DFT results

Crystal	Space group	Case	Functional	Remark	Result	experiment
monoclinic scandium vanadate (ScVO4)	#13	uniaxial strain ∥ [010]: -0.8%	HSE06	-	calculated lowest direct bandgap 3.556 eV	unstrained ScVO4 (I41/amd): optical gap = 3.49 eV (77 K, lowest band of the luminescence excitation spectrum)
Ba2ScRuO6	Fm-3m	-	rSCAN	not the ground state	ΔHf -2.8 eV per atom	-
rhombohedral La2AsTe	#166	(11-20) plane strained biaxially by -0.5%	r2SCAN	-	calculated E_gap 0.0 eV	-
monoclinic Mn2SnSe4	#10	-	r2SCAN	doubtful: the gap is so narrow that the bands may be crossed or inverted	calculated lowest direct bandgap 0.624 eV	-
CsCl-type CoFe	-	-	HSE12s	-	volume 12 Å^3/atom	volume = 11.66 Å³/atom (diffraction)
trigonal InSbCl6	#149	-	BEEF-vdW	without LO-TO splitting	maximum zone-center phonon frequency (no LO-TO splitting) 247 1/cm	-
monoclinic Al4InNPAs3	#8	cell parameters taken from Al4GaNPAs3	PBEsol	without LO-TO splitting	maximum zone-center phonon frequency (no LO-TO splitting) 726 1/cm	-
alpha-arsenic tritelluride	-	(001) plane strained biaxially by +2%	r²SCAN+D3(BJ)	without LO-TO splitting	maximum zone-center phonon frequency (no LO-TO splitting) 202 1/cm	unstrained As2Te3 (alpha, monoclinic, C2/m): highest zone-centre phonon = 200 cm⁻¹ (powder, 300 K, Raman spectroscopy)